Calculated properties

HSE predicts that cubic MgZnSi [#216] has a volume of 18.9 Å³ per atom.

r²SCAN predicts that tetragonal ThNiP2 [#129] has a volume of 17.7 Å³ per atom.

r²SCAN gives β-CoAl a volume of 11.4 Å³ per atom.

r²SCAN gives orthorhombic La3Sn5 [#63] a volume of 29.4 Å³ per atom.

r2SCAN+rVV10 predicts that orthorhombic La2GeI2 [#62] has a volume of 33.6 Å³ per atom. Measurements on La2GeI2 (P-3m1) find a volume of 37.29 Å³/atom (diffraction).

r2SCAN0 predicts that Ni2In-type SrF2 [#194] has a volume of 13.8 Å³ per atom. As measured, SrF2 (Fm-3m) has a volume of 16.26 Å³/atom (diffraction).

r2SCAN+rVV10 gives tetragonal Cs4PdBr2 [#122] a volume of 42.2 Å³ per atom.

r2SCAN+rVV10 predicts that cubic Na2LiAs [#216] has a volume of 19.1 Å³ per atom.

HSEsol gives orthorhombic NaAgS [#63] a volume of 20.7 Å³ per atom.

r2SCAN+rVV10 predicts that monoclinic PdPt2Cl6 [#12] has a volume of 22.6 Å³ per atom.

r²SCAN predicts that tetragonal MnInAs [#129] has a volume of 23.8 Å³ per atom.

HSE gives Lu2InF7 [Cmmm] a volume of 16.8 Å³ per atom.